{"compound": "AgTeS₂", "space_group": "Pmn2₁, No. 31", "system": "3 GPa", "method": "DFT-r2SCAN", "atomic volume [Å3/atom]": 22.8}
{"compound": "MnCo₃", "space_group": "P-6m2, No. 187", "method": "DFT-PBEsol", "remark": "doubtful", "atomic volume [Å3/atom]": 10.1}
{"compound": "UWN₄", "space_group": "P4/mmm, No. 123", "method": "SevenNet-l3i5 (machine-learned potential)", "atomic volume [Å3/atom]": 11.1}
{"compound": "Mo2RhCo", "space_group": "P4/mmm", "method": "DFT-HSE06", "atomic volume [Å3/atom]": 13.4}
{"compound": "BiNbO₄ (bismuth orthoniobate)", "space_group": "C2/c, No. 15", "system": "(010) in-plane biaxial strain of +0.75%", "method": "DFT-HSE06", "atomic volume [Å3/atom]": 13.2, "measured": "unstrained BiNbO4 (P-1): volume 13.55 Å³/atom (diffraction)"}
{"compound": "Co₂NiCu₄", "space_group": "P1, No. 1", "method": "DFT-PBEsol", "atomic volume [Å3/atom]": 10.9}
{"compound": "Sc₂MnS", "space_group": "Cmcm, No. 63", "method": "DFT-PBEsol", "atomic volume [Å3/atom]": 17.1}
{"compound": "Ti₂Pt₂S₆TeSe", "space_group": "P1, No. 1", "method": "r²SCAN+D3(BJ)", "atomic volume [Å3/atom]": 20.2}
{"compound": "Ga₂Al₄AsBi₅", "space_group": "P3m1, No. 156", "system": "(11-20) in-plane biaxial strain of +1%", "method": "MACE-MPA-0 (machine-learned potential)", "atomic volume [Å3/atom]": 31.6}
{"compound": "Cs₂NaMnClF₅", "space_group": "I4mm, No. 107", "method": "DFT-HSE06", "atomic volume [Å3/atom]": 20.1}
{"compound": "SrCaMo2O8", "space_group": "I-4", "method": "BEEF-vdW", "atomic volume [Å3/atom]": 14.6}
{"compound": "CaPt2GaPb", "space_group": "P4/nmm", "method": "SCAN", "atomic volume [Å3/atom]": 20.5}
{"compound": "PbHfSe₃", "space_group": "Pm-3m, No. 221", "method": "MS2", "atomic volume [Å3/atom]": 27.3}
{"compound": "Mg6AgGa2", "space_group": "P-62m", "method": "HISS", "atomic volume [Å3/atom]": 20.0}
{"compound": "Fe₂Co₃Ga", "space_group": "P-3m1, No. 164", "system": "(0001) in-plane biaxial strain of +3%", "method": "DFT-PBEsol", "atomic volume [Å3/atom]": 11.6}
{"compound": "Ag₁₂Al₅Zn", "space_group": "P-62m, No. 189", "method": "DFT-HSE06", "atomic volume [Å3/atom]": 16.7}